According to SCAN, TiAlN2 (P4/nmm) (remark: doubtful: it includes the strain energy of another functional's geometry) has a formation energy of -1.71 eV/atom.

According to DFT-LDA, trigonal GaScN2 (P3m1) has a formation energy of -1.36 eV/atom.

According to DFT-LDA, Ga2AlP2Sb (I-4m2) has a formation energy of -0.32 eV/atom.

According to MS2, cubic InCu2Hf (Fm-3m) (remark: doubtful: it includes the strain energy of another functional's geometry) has a formation energy of -0.25 eV/atom.

According to DFT (PBE), tetragonal Al3NiPtIr (P4mm) (remark: doubtful: it includes the strain energy of another functional's geometry) has a formation energy of -0.81 eV/atom.

According to DFT (PBEsol), B2 RuHf (Pm-3m) has a formation energy of -0.76 eV/atom. When RuHf (Pm-3m) is measured, the formation enthalpy is -184 kJ/mol (by calorimetry).

According to PET-OMat-S (machine-learned potential), trigonal WNbCN (P3m1) has a formation energy of -0.35 eV/atom.

At the SevenNet-l3i5 (machine-learned potential) level, tetragonal VZrB2 (P4/mmm) shows a formation energy of -0.10 eV/atom.

According to LAK, tetragonal ZnMg2Te3 (I-4m2) has a formation energy of -0.84 eV/atom.

According to DFT-LDA, trigonal Pt2RhIr (P3m1) has a formation energy of 0.03 eV/atom.

At the DFT (PBEsol) level, hexagonal PbKAs (P63/mmc) shows a formation energy of -0.14 eV/atom.

At the SCAN level, BaMg2Sb2 (P-3m1) (remark: doubtful: it includes the strain energy of another functional's geometry) shows a formation energy of -0.87 eV/atom.

At the DFT (PBEsol) level, NaCl-type MgSe shows a formation energy of -1.27 eV/atom. When it is measured, the formation enthalpy is -272 kJ/mol (NaCl type (B1), 298 K).

At the DFT (r2SCAN) level, orthorhombic AlSc2YN4 (Cmmm) shows a formation energy of -1.84 eV/atom.

At the DFT (PBE) level, cubic Cs4ICl3 (Im-3m) shows a formation energy of -2.15 eV/atom.

At the DFT (PBEsol) level, TaTiC2 (P4/mmm) shows a formation energy of -0.86 eV/atom.

According to PET-OMat-S (machine-learned potential), hexagonal Pt3Zr (P63/mmc) has a formation energy of -1.05 eV/atom.

At the MACE-MPA-0 (machine-learned potential) level, hexagonal HfC2 (P6/mmm) shows a formation energy of 0.70 eV/atom.

According to PET-OMAD-S (machine-learned potential), cubic Ti3ZrC4 (Pm-3m) has a formation energy of -0.85 eV/atom.

At the PET-MAD-S 1.6 (machine-learned potential) level, tetragonal NbCu3S4 (I-42m) shows a formation energy of -0.68 eV/atom.

At the PET-OMAD-S (machine-learned potential) level, AgAl (P63/mmc) shows a formation energy of -0.09 eV/atom.

According to PET-OMat-S (machine-learned potential), trigonal MgCdSSe (P3m1) has a formation energy of -0.97 eV/atom.

According to DFT (PBE), cubic Ta3HfC4 (Pm-3m) has a formation energy of -0.76 eV/atom.

According to PET-OMAD-S (machine-learned potential), hexagonal MoWTaP3 (P-6) has a formation energy of -0.77 eV/atom.